Computed values

crystal	symmetry	system	theory	calculated electronic band gap [eV]	experimental value
Hf2SiB6	P6/mmm, hexagonal	-	r²SCAN	0.00	-
TaPd2Al	P4/mmm	+2% biaxial strain in the (001) plane	MS0	0.00	-
CsRbHOCl	P1, triclinic	-	GW (G₀W₀@HSE06)	6.03	-
TaMo2	Cmmm, orthorhombic	-	HISS	0.00	-
SbB3N4	P-4m2	-	mBEEF	0.00	-
Mg2SiO4	P-3m1, trigonal	+2.4% uniaxial deformation along [11-20]	HSE	6.59	unstrained Mg2SiO4 (forsterite, Pnma): optical gap 7.5 eV (single crystal, onset of absorption, possibly excitonic, band gap may be higher, optical transmission)
sylvanite AuAgTe4	-	-	PBEsol+D3	0.00	band gap 0 eV (metallic, no gap)
ordered LaIn0.5Ga1.5Al2	Amm2, orthorhombic	+1.6% uniaxial deformation along [001]	HSE	0.00	-